Simulation summary

| Crystal | Symmetry | Case | Functional | Result | experimental value |
|---|---|---|---|---|---|
| 8H-silicon carbide | P63mc | uniaxially strained by -3% along [1-100] | r2SCAN meta-GGA | mean transverse strain 0.452 % | - |
| PtPdZn | I4mm | - | DFT-LDA | volume 14 Å³ per atom | - |
| alpha-lead monoxide | P4/nmm | - | rVV10 | volume 21 Å³ per atom | volume 19.88 Å³/atom (300 K, diffraction) |
| RbMgTlF4 | I4mm | in the KMgTlF4 lattice | B3PW91 | calculated band gap 5.7 eV | - |
| Hf2PtS4Se2 | P3m1 | - | r2SCAN+D3(BJ) | hole mass (harmonic mean over directions) 1.566 m_e | - |
| CaMg2Pt3 | P4/mmm | on the lattice of CaMg2Au3 | rMS-RPBEl | calculated band gap 0.0 eV | - |
| MgAlIn2 | F222 | - | r2SCAN meta-GGA | density 5.317 g/cm³; mean distance from In to its 12 nearest neighbours 3.145 Å; mean distance from Al to its 12 nearest neighbours 3.145 Å | - |
| AgCuGa2Te3S | Cm | (001) in-plane biaxial strain of +3%, no out-of-plane cell relaxation | PET-MAD-S 1.6+D3(BJ) (machine-learned potential) | lowest optical phonon at the zone centre (negative if imaginary) 53.25 cm⁻¹ | - |